DFT results

Co2 Nb1 Pt1 [P4/mmm, tetragonal], in the unit cell of NbCo$_2$Ni; r2SCAN; near-Fermi-level density of states (DOS, window half-width ≈ 0.2 eV) 0.282 states/eV per atom; ⟨v$_F$⟩ 4.224 10⁵ m/s; DOS spin polarization near E$_F$ -64.58 %; largest on-site spin moment 0.645 Bohr magnetons
A-La$_2$O$_3$, (0001)-plane biaxial strain: -0.5%; PBE+D3(BJ); volume 16.4 Å3/atom [expt.: unstrained La2O3 (Ia-3): volume = 18.62 Å³/atom (diffraction)]
C4 Hf1 Ta2 W1 [R3m, rhombohedral]; MACE-MPA-0 (machine-learned potential); elastic constant C$_{44}$ 230.2 GPa; Hill-averaged Poisson ratio 0.268; aggregate compressional wave velocity V$_P$ 6.609 km s⁻¹; transverse acoustic velocity v$_T$ in polycrystalline form 3.723 km s⁻¹; θ$_D$ from the mean sound velocity 550.6 K
Mo1 Nb2 Re1 S8 [Pmm2, orthorhombic], -1.6% [100] uniaxial strain; PBE+D3(BJ); volume 17.5 Å3/atom
CoPdSi2 [P21]; PBE; volume 12.6 Å3/atom
Ag3 Cu1 Sn4 [P$\bar{3}$m1, trigonal]; PBE; volume 22.7 Å3/atom
Ge4 Hf1 Ta1 Zr2 [Pmmm, orthorhombic], (010)-plane biaxial strain: -0.5%; optB88-vdW; near-Fermi-level density of states (DOS, window half-width ≈ 0.2 eV) 0.438 states/eV per atom
cubic La$_2$MnCoO$_6$; PET-OMat-S (machine-learned potential); volume 11.9 Å3/atom